[DFT-LDA] beta-K2SO4: computed band-gap energy = 5.74 eV
[GLLB-SC] Ruddlesden-Popper Sr2TiO4 (I4/mmm), on the r2SCAN structure: computed band-gap energy = 4.12 eV [measured: band gap 3.52 eV (powder, 295 K, diffuse reflectance)]
[optB88-vdW] monoclinic Pb2Nb2O15Se4 (C2/c, no. 15): computed band-gap energy = 2.72 eV [measured: Pb2Nb2O15Se4 (monoclinic): band gap 3.15 eV]
[r2SCANh] β-GaS (P63/mmc): computed band-gap energy = 2.64 eV [measured: band gap 2.5 eV]
[DFT (PBEsol)] P-phase NaNbO3 (Pbcm): computed band-gap energy = 2.35 eV [measured: band gap 3.4 eV (approximate typical value)]
[G0W0@r2SCAN] monoclinic CdNa2Ge2Se6 (Cc, no. 9), on the r2SCAN+rVV10 structure: computed band-gap energy = 3.00 eV
[vdW-DF-cx] Th3N4 (R-3m): computed band-gap energy = 1.35 eV [measured: band gap 1.7 eV]
[mBJ] orthorhombic Cs2Sb (Pnma, no. 62), on the r2SCAN+rVV10 structure: computed band-gap energy = 1.13 eV
[HSE06 hybrid DFT] strontium hexaferrite (Fe12SrO19): computed band-gap energy = 2.70 eV [measured: smallest direct gap 1.7 eV]
[G0W0@PBE] monoclinic KZn4B3O9 (P2/c, no. 13), on the r2SCAN structure: computed band-gap energy = 5.64 eV
[G0W0@HSE06] α-Al2O3 (R-3c, no. 167), on the r2SCAN structure: computed band-gap energy = 10.00 eV [measured: band gap 8.7 eV (α, single crystal)]
[r2SCAN0] monoclinic Pb2KCl5 (P21/c, no. 14), on the r2SCAN+rVV10 structure (remark: it relaxed far from the starting structure): computed band-gap energy = 5.59 eV [measured: band gap 4.79 eV (monoclinic)]
[PBE0] monoclinic W2YbLiO8 (P2/c, no. 13): computed band-gap energy = 5.35 eV
[HSEsol] geikielite (MgTiO3) (R-3): computed band-gap energy = 5.40 eV [measured: band gap 3.7 eV (298 K)]
[QSGW] hexagonal Na3Sb (P63/mmc, no. 194), on the r2SCAN+rVV10 structure: computed band-gap energy = 1.86 eV [measured: band gap 1.1 eV (hexagonal, n-type photocathode)]
[HSE06 hybrid DFT] baryte (BaSO4): computed band-gap energy = 8.06 eV